According to revM06, Pb8S5SeTe2 (P2/m, monoclinic) has a calculated band gap Eg of 2.1 eV.
At the DFT-LDA level, AuGa2Sb3As6 (P3m1) shows a calculated band gap Eg of 0.0 eV.
According to r2SCAN0, Na2AlGaSSe3 (P1, triclinic) (on the lattice of Cu2AlGaSSe3) has a calculated band gap Eg of 4.5 eV.
According to SOGGA, Pt5Se6Te4 (P-3m1, trigonal) (+1.5% uniaxial strain along [1-100]) has a calculated band gap Eg of 0.0 eV.
At the r²SCAN level, In4NAsBi2 (P3m1, trigonal) shows a calculated band gap Eg of 0.0 eV.
In the lab, V3Pt (Pm-3n) at ambient pressure shows a band gap of 0 eV (a metal, no gap). At the r²SCAN level, A15 V3Pt (Pm-3n) (at 6 GPa) shows a calculated band gap Eg of 0.0 eV.
Measurements on unstrained UAs2 (P4/nmm) find a band gap of 0 eV (a metal, no gap). At the GGA-PBEsol level, UAs2 (Pnma) (+3.6% biaxial strain in the (100) plane, other dimensions held) shows a calculated band gap Eg of 0.0 eV.
At the SCAN0 level, In2ZrCl6 (P-31m, trigonal) (at 6 GPa) shows a calculated band gap Eg of 2.5 eV.
At the ωB97X level, OsO4 (I-42m) (at 2 GPa) shows a calculated band gap Eg of 9.3 eV.
At the LDA (VWN) level, Ge5MoRh4 (P4/mmm, tetragonal) shows a calculated band gap Eg of 0.0 eV.
At the r2SCAN0 level, Mg3Al2S6 (R3, rhombohedral) shows a calculated band gap Eg of 5.2 eV.
At the DFT-LDA level, Ru3Mo3Ni2 (P4mm, tetragonal) (on the lattice of W3Mo3Ni2) shows a calculated band gap Eg of 0.0 eV.
At the PBE0 level, BiSbSe4 (P-1, triclinic) shows a calculated band gap Eg of 1.8 eV.
According to PBEsol+DMFT, La2TiZnAs2O2 (P-4m2, tetragonal) (+1.5% uniaxial strain along [100], other dimensions held) has a calculated band gap Eg of 0.0 eV.
At the PBEsol+D3 level, InGa4Al2As7 (R3m, rhombohedral) shows a calculated band gap Eg of 0.3 eV.
According to r²SCAN, V5Se4 (I4/m, tetragonal) (at 12 GPa) has a calculated band gap Eg of 0.0 eV.
At the HSE06+D3 level, RuO4 (C2/c) (+2% biaxial strain in the (001) plane, other dimensions held) shows a calculated band gap Eg of 3.9 eV.
At the HSE level, Mg3CdBeSeTe4 (Cm, monoclinic) shows a calculated band gap Eg of 2.3 eV.
According to evGW0@r2SCAN, La2TaNbO8 (C2, monoclinic) (-1.6% biaxial strain in the (100) plane) has a calculated band gap Eg of 5.8 eV.
According to HISS, MgTaAu6 (P4/mmm, tetragonal) has a calculated band gap Eg of 0.0 eV.
According to PBEsol+SOC, Rh2AuGe (Fm-3m, cubic) has a calculated band gap Eg of 0.0 eV.
According to GGA-PBEsol, CaCoSn2 (P4/nmm, tetragonal) (at 6 GPa) has a calculated band gap Eg of 0.0 eV.
In experiments on GaAs0.5Sb0.5 (alloy, F-43m), the band gap is 0.81 eV. At the HSE level, Ga2SbAs (Pmn21, orthorhombic) (remark: doubtful: a label or description may not fit the structure that was computed) shows a calculated band gap Eg of 0.7 eV.
At the r2SCAN+D3(BJ) level, C10H6Cl2N2O4 (P-1, triclinic) shows a calculated band gap Eg of 1.5 eV.